Calculated properties

DFT-PBEsol run on monoclinic Ta3Nb2C5 (Cm), +1.5% [001] uniaxial strain finished: maximum distance from Ta to its first-shell neighbors = 2.286 Å, average lateral strain = -0.508 %
DFT-PBEsol run on tetragonal Ti2TaRu3 (P4/mmm) finished: volume per atom = 14.6 Å³/atom
DFT-PBEsol run on In2SeS, sheet, +1.2% biaxial strain in its plane finished: elastic strain energy = 1.564 meV per atom, average in-plane stress σ2D (+ tensile, − compressive) = 0.875 N/m
DFT-r2SCAN run on monoclinic PbGe3S4 (Cm) finished: electron effective mass = 0.22 mₑ
HSE06@PBE run on double perovskite LiLa2RuO6, -1.5% equibiaxial strain in (010) finished: maximum spin magnetic moment on a single atom = 1.911 μ_B; vs observed: unstrained LiLa2RuO6 (P21/c): ordered moment = 2.2 μB (for Ru, give or take 0.2, by neutron diffraction)
DFT-r2SCAN run on rhombohedral Hg4SnSe4Te (R3m) (remark: doubtful) finished: DOS within ~0.2 eV of EF = 0.261 states/eV per atom
DFT-PBEsol run on SC16 AlAs finished: E_f = -0.32 eV atom⁻¹; vs observed: AlAs (F-43m): formation enthalpy = -116.3 kJ/mol (298.15 K)
PET-MAD-S 1.6 (machine-learned potential) run on tetragonal BaPbW2O8 (I-4) finished: bulk modulus B = 68 GPa
PET-MAD-S 1.6 (machine-learned potential) run on tetragonal HfZr3O8 (P-4m2), uniaxial ε_[110] = -3%, ε⊥ = 0 finished: elastic strain energy = 15.27 meV per atom, applied uniaxial stress (σ > 0 for tension) = -14.89 GPa
DFT-PBE run on Cs2Pb2Cl3Br3 (P-4m2) finished: electron effective mass = 0.25 mₑ
DFT-PBE run on hexagonal LiScO2 (P-6m2) finished: volume per atom = 11.6 Å³/atom
PET-OMat-S (machine-learned potential) run on Hf3Zr2C5 (R-3m), +2% uniaxial strain along [0001] finished: elastic strain energy = 5.869 meV per atom, applied uniaxial stress (σ > 0 for tension) = 7.457 GPa
GLLB-SC run on cubic Ba3SrO4 (Pm-3m) finished: electron effective mass = 0.54 mₑ
PET-MAD-S 1.6 (machine-learned potential) run on CuAu-ordered InGaSb2, -1.5% equibiaxial strain in (110) finished: elastic strain energy = 3.088 meV per atom, half-trace of the in-plane stress tensor (compression negative) = -1.032 GPa
HSEsol run on trigonal Cd3Zn3SSe5 (P3m1) finished: calculated minimum direct band gap = 1.507 eV
DFT-PBE run on rhombohedral YLuO3 (R-3c) finished: electron effective mass = 0.46 mₑ